DFT results

YCu2O4 (space group C2/c); PBE; energy of formation -1.66 eV/atom
monoclinic LiVO3 (space group C2/c); DD-r2SCANH; excess of the least direct gap over the band gap by DD-r2SCANH 0.13 eV
Be2FeAlO4 (space group P-3m1); r2SCAN+U (remark: the magnetic order is undecided); net moment 0.38 μB/atom
Ag2NbS4Ta (space group #156); r2SCAN+rVV10; volume 17.9 Å³/atom
BeRu2Si (space group #225); PBE; net moment 0.00 μB/atom
lead fluoride (space group #164); HSE06; net moment 0.00 μB/atom
CsO5V2 (space group #85); r2SCAN+U; volume 19.0 Å³/atom; vs experiment: CsO5V2 (P21/c): volume 16.89 Å³/atom (diffraction)
Li2ScTl (space group P4/nmm); r2SCAN; calculated band gap 0.00 eV
rock-salt RbCl (space group Fm-3m); r2SCAN; shear modulus 8 GPa; Young's modulus 21 GPa; vs experiment: shear modulus 7.69 GPa (rock salt, 300 K, Hill average of single-crystal elastic constants, resonance), Young's modulus 21 GPa (cubic, polycrystal, 293 K)
Co4Be2SiB (space group I4/mmm); r2SCAN; volume 8.7 Å³/atom
Ba3GaLi5 (space group #189); r2SCAN+rVV10; density 2.77 g/cm³; cohesive energy 2.00 eV/atom; states at Fermi level 0.82 per eV per atom
Hf3Mo2Si3 (space group P63/mcm); r2SCAN; shear modulus 93.3 GPa; Young's modulus 240 GPa